Calculated properties

According to r²SCAN, B2 CuPd (remark: doubtful) has a density of electronic states g(E) within roughly 0.4 eV on either side of the Fermi level of 0.588 states/eV per atom. At the GGA-PBEsol level, the neutral Ga vacancy in tetragonal ordered In₀.₅Ga₀.₅N (I-42d) (calculated in a cell of 32 atoms) shows a net spin magnetisation per cell of 2.998 Bohr magnetons and a largest local magnetic moment (spin contribution) of 0.437 Bohr magnetons. According to r2SCAN+rVV10, a two-dimensional structure of orthorhombic ordered W₀.₅Mo₀.₅O₃ (Pmn2₁) (1-layer) (remark: doubtful: it includes the strain energy of another functional's geometry) has a cleavage energy Ecl of 0.41 J m⁻². At the GFN1-xTB (tight binding) level, a neutral Ti-on-S antisite (next to 3 Ti) in TiPtS4 (P-3m1) (24-atom cell) (remark: doubtful: it relaxed to a cell whose proportions differ from the given one's by over 8%) shows a density of electronic states g(E) within roughly 0.4 eV on either side of the Fermi level of 1.005 states/eV per atom. According to GGA-PBEsol, trigonal Cu₂HfP₂ (P-3m1) has a lattice parameter along the a axis of 3.770 Å, a cell parameter along the c axis of 6.084 Å, a density of 8.151 g/cm3, a mean NN distance of 2.356 Å and a min. internuclear distance of 2.284 Å. Experimentally, Cu2HfP2 (P-3m1) has a = 3.799, c = 6.16 Å (powder). At the GGA-PBEsol level, the (010) surface of MnCoP (Pnma) (6.8 Å film) shows a density of electronic states g(E) within roughly 0.2 eV on either side of the Fermi level of 0.666 states/eV per atom, a near-EF spin polarization of -15.11 % and a largest local magnetic moment (spin contribution) of 3.169 Bohr magnetons. According to GGA-PBEsol, a (110)-oriented slab of Cs (thickness of about 8 Å, with substitution of the outermost Cs by Cd) has a mean NN distance of 3.617 Å, a vertical distance between the top and bottom atoms of 2.983 Å and a dNN between a substituted site and the rest of the film of 4.885 Å. At the r2SCAN+D3(BJ) level, a Sn-for-Sb substitution in orthorhombic Mg₆GaSb (Pmm2) (on 1 of 4 sublattice sites) (remark: doubtful: it includes the strain energy of another functional's geometry) shows a ΔE_sub of 0.06 eV. At the WC level, a sheet of LaYC2I2 (Cm) (2 layers) shows a density of electronic states g(E) within roughly 0.2 eV on either side of the Fermi level of 0.278 states/eV per atom. At the r2SCAN+SOC level, a two-dimensional structure of WTe₂ shows a density of electronic states g(E) within roughly 0.4 eV on either side of the Fermi level of 0.183 states/eV per atom. According to LAK, the trigonal MgBe₂As₂ (11-20) surface (P-3m1) (3.8 Å thin film) has an E_vac − E_VBM of 5.53 eV. At the AM05 level, V substituting for Re in TiReSi (P31m) (1 in 9) shows a density of electronic states g(E) within roughly 0.4 eV on either side of the Fermi level of 0.424 states/eV per atom. At the GGA-PBEsol level, a neutral N vacancy (site 8 of 8) in GeHf5N8 (Pm) (28-atom cell) shows an average displacement of first-nearest-neighbor atoms away from the defect site of 0.013 Å and a largest atomic shift in the host crystal of 0.133 Å. At the LDA level, the tetragonal Ti₂Ag (001) surface (I4/mmm) (5.9 Å thin film) shows a γ_surf of 2.99 J m⁻². According to r²SCAN, the cristobalite-type GeO₂ (001) surface (P4₁2₁2) (9.1 Å thin film) (remark: doubtful: it includes the strain energy of another functional's geometry) has a γ_surf of 1.65 J m⁻². At the WC level, phenacite-type Ge₃N₄ shows a calculated bandgap energy of 1.84 eV.